DFT results

With HSE12s, we obtain for the (1 0 0) GdKTe4 surface (P4/nbm) (10.1 Å film) a maximum spin magnetic moment on a single atom of 7.122 μB.
Calculations on PbSnBe2PAs3 (P1) with WC (remark: doubtful: it includes the strain energy of another functional's geometry) yield a formation energy from the elements of -0.10 eV per atom.
Calculations on Ag substituting for Ga in MAX-phase GaV2C (1 in 8) with GGA-PBEsol yield an electronic DOS in a window of about ±0.4 eV centered on the Fermi energy of 0.568 states/eV per atom.
Calculations on a neutral vacancy on the Se sublattice in a sheet of ordered MoS0.5Se0.5Te (36-atom cell) with DFT-LDA (remark: doubtful) yield an electron affinity of 4.45 eV.
Calculations on Al2Ga3InMn6 (Cm) with r2SCAN meta-GGA yield an atomic volume of 14.6 Å^3/atom.
With r2SCAN meta-GGA, we obtain for the (001) surface of PdBiSe (P213) (6.4 Å film) an avg. NN distance rNN of 2.580 Å, a z_max − z_min of the slab's atomic positions of 5.442 Å and a shortest interatomic distance of 2.450 Å.
With HISS+SOC, we obtain for the (100) surface of LaNiGa3 (I-4m2) (8.4 Å film) an electronic DOS in a window of about ±0.2 eV centered on the Fermi energy of 0.286 states/eV per atom.
Calculations on the (11-20) surface of In4N3As (P3m1) (7.3 Å film) with HSE06 hybrid DFT yield an electron affinity of 4.45 eV.
With HISS, we obtain for Ni4CrZr (F-43m) (remark: not the ground state) an electronic DOS in a window of about ±0.4 eV centered on the Fermi energy of 0.376 states/eV per atom, a spin polarisation of the electronic states near the Fermi level of -7.01 % and a maximum spin magnetic moment on a single atom of 3.985 μB.
Calculations on a sheet of RhSb3S8 (R-3m) (2 layers) with r2SCAN+rVV10 yield a vacuum work function of 5.24 eV.
Calculations on Cl substituting for O (site 6 of 7) in Nb8Na3K3P5O35 (R32) (1 in 35) with TM yield an electronic DOS in a window of about ±0.4 eV centered on the Fermi energy of 0.166 states/eV per atom.
Calculations on the (1 0 0) IrLaMgGe2 surface (I-4m2) (12.5 Å film) with GGA-PBEsol yield a vacuum work function of 3.66 eV.
Calculations on TiVN2 (P4/mmm) with r2SCAN meta-GGA yield a calculated density of 5.791 g/cm³, an avg. NN distance rNN of 2.085 Å, a mean bond length at the Ti site for 6-fold coordination of 2.087 Å and a mean bond length at the V site for 6-fold coordination of 2.087 Å.
Calculations on Mo3W4Ta4 (C2/m) with r2SCAN+rVV10 yield a formation energy from the elements of -0.09 eV per atom.
With GGA-PBEsol, we obtain for InCu2Ho (Fm-3m) an atomic volume of 17.5 Å^3/atom. Experiment gives it a volume of 17.77 Å³/atom (diffraction).
Calculations on a neutral vacancy on the Mn sublattice in Co3MnSe4 (P-43m) (32-atom cell, from the pure elements) with r2SCAN meta-GGA yield an E_f of 1.05 eV.